Simulation summary

GGA-PBEsol run on BiLaO₂Te in I4mm finished: calculated energy gap = 0.85 eV
r²SCAN+rVV10 run on ordered W₀.₅Mo₀.₅STe in Pm finished: calculated energy gap = 0.65 eV
HSE06 hybrid DFT run on dicobalt silicide (1 1 0) surface in Pnma, 4.4 Å slab finished: calculated energy gap = 0.00 eV [expt.: bulk Co2Si (Pnma): band gap = 0 eV (metallic, no gap)]
HSE06 hybrid DFT run on Sr2TiO3F2 in P4/nmm, (100) surface, 3.8 Å film finished: calculated energy gap = 5.52 eV [expt.: bulk Sr2TiO3F2 (P4/nmm): band gap = 3.36 eV (powder, 295 K, diffuse reflectance)]
HSE06 hybrid DFT run on NbTi₂CN₂ (1 1 0) surface in I4mm, 8.6 Å slab finished: calculated energy gap = 0.00 eV
DFT-LDA run on Cu₃Ir in R3̄m finished: calculated energy gap = 0.00 eV
HSE06 hybrid DFT run on InZrSc₂ in I4/mmm finished: calculated energy gap = 0.00 eV
r²SCAN+SOC run on BaAg2Ge2 in I4/mmm, (100) surface, 6.8 Å film finished: calculated energy gap = 0.00 eV
WC run on CdKRbO₂ (1 1 0) surface in I4mm, 8.5 Å slab finished: calculated energy gap = 1.75 eV
sX-LDA run on ordered AlSb₀.₅As₀.₅ in Cmmm finished: calculated energy gap = 1.24 eV
HISS run on ordered Cd₀.₂Zn₀.₈S in Imm2 finished: calculated energy gap = 3.42 eV [expt.: Cd0.2Zn0.8S (alloy, F-43m): band gap = 3.25 eV (film, 190 nm, optical absorption)]
HISS run on ordered TaW₀.₅Mo₀.₅P₂ in P6̄m2 finished: calculated energy gap = 0.00 eV
AM05 run on orthorhombic barium vanadium sulfide (1 1 0) surface, 23.0 Å slab finished: calculated energy gap = 0.00 eV
GGA-PBEsol run on MnCu₄Se₄ in I4̄2m finished: calculated energy gap = 0.00 eV
HSE06 hybrid DFT run on CuPdBiSe3 in P212121, (001) surface, 20.0 Å film finished: calculated energy gap = 1.34 eV
r2SCAN meta-GGA run on Ni₂Mo (101̄1) surface in P6/mmm, 10.2 Å slab finished: calculated energy gap = 0.00 eV
HSE06 hybrid DFT run on Hf₂O in Pnnm finished: calculated energy gap = 0.00 eV
r2SCAN meta-GGA run on SrYPt2P2 in P-3m1, (11-20) surface, 8.2 Å film finished: calculated energy gap = 0.00 eV
HSE06 hybrid DFT run on Al₃Pd₂Co (1 1 0) surface in P4/mmm, 6.2 Å slab finished: calculated energy gap = 0.00 eV
SG4 run on PtMgBaGe₂ in I4̄m2 finished: calculated energy gap = 0.00 eV
HSEsol run on Zn₂Cs₂STe₂ in C2/m finished: calculated energy gap = 2.27 eV
GGA-PBEsol run on La2Zn2AlIn in Cm finished: calculated energy gap = 0.00 eV
r2SCAN meta-GGA run on IrZrSi (1 0 0) surface in Pnma, 6.5 Å slab finished: calculated energy gap = 0.00 eV [expt.: bulk IrZrSi (C37 (Co2Si type), Pnma): band gap = 0 eV (a metal, no gap)]
PBEsol+DMFT run on Cu₈Ru in I4/mmm finished: calculated energy gap = 0.00 eV